{"compound": "marcasite-type RuP2", "space_group": "Pnnm", "method": "DFT (PBEsol)", "volume [Å³/atom]": 14.3, "experiment": "volume 14.42 Å³/atom (diffraction)"}
{"compound": "rhombohedral LaAlO3", "space_group": "R-3c", "system": "+3% biaxial strain in the (0001) plane", "method": "DFT (LDA)", "volume [Å³/atom]": 11.0, "experiment": "unstrained LaAlO3 (R-3c): volume 10.85 Å³/atom (diffraction)"}
{"compound": "AgPt3B", "space_group": "P6/mmm", "method": "DFT (r2SCAN)", "volume [Å³/atom]": 14.7}
{"compound": "galena (lead sulfide)", "method": "DFT (r2SCAN)", "volume [Å³/atom]": 26.6, "experiment": "volume 26.06 Å³/atom (250 K, diffraction)"}
{"compound": "Hf8Al4CN3", "space_group": "P-3m1", "method": "SevenNet-l3i5 (machine-learned potential)", "volume [Å³/atom]": 16.3}
{"compound": "Ta2NbSi6", "space_group": "C222", "system": "-1.5% biaxial strain in the (001) plane", "method": "DFT (r2SCAN)", "volume [Å³/atom]": 14.1}
{"compound": "La2IrIn8", "space_group": "P4/mmm", "system": "biaxially strained by +3.6% in the (001) plane", "method": "CHGNet 0.3.0 (machine-learned potential)", "volume [Å³/atom]": 26.3, "experiment": "unstrained La2IrIn8 (P4/mmm): volume 24.79 Å³/atom (293 K, diffraction)"}
{"compound": "Zr3S4", "space_group": "Cmmm", "system": "biaxially strained by +1.5% in the (100) plane", "method": "PET-OMat-S (machine-learned potential)", "volume [Å³/atom]": 20.0}
{"compound": "CdInAlO4", "space_group": "R3m", "system": "P = 15 GPa", "method": "PET-MAD-S 1.6 (machine-learned potential)", "volume [Å³/atom]": 11.3}
{"compound": "Ti2CN", "space_group": "Pmmn", "method": "DFT (PBEsol)", "volume [Å³/atom]": 9.6}
{"compound": "SiGe", "space_group": "C2/c", "method": "DFT (PBEsol)", "volume [Å³/atom]": 21.3}
{"compound": "TaRuN", "space_group": "P4/nmm", "method": "PET-OMat-S (machine-learned potential)", "volume [Å³/atom]": 12.2}
{"compound": "β-zinc pyrophosphate", "method": "DFT (LDA)", "volume [Å³/atom]": 10.5, "experiment": "Zn2P2O7 (C2/c): volume 10.96 Å³/atom (diffraction)"}
{"compound": "HfTiN", "space_group": "Cmmm", "system": "-1.2% axial strain in the [010] direction", "method": "MACE-MPA-0 (machine-learned potential)", "volume [Å³/atom]": 13.9}
{"compound": "Ba2SrTi3O9", "space_group": "Cmmm", "system": "biaxially strained by -0.5% in the (001) plane", "method": "rigid-ion Morse (force field)", "volume [Å³/atom]": 12.5}
{"compound": "germanium nitride", "space_group": "I-43d", "method": "DFT (PBEsol)", "volume [Å³/atom]": 11.3}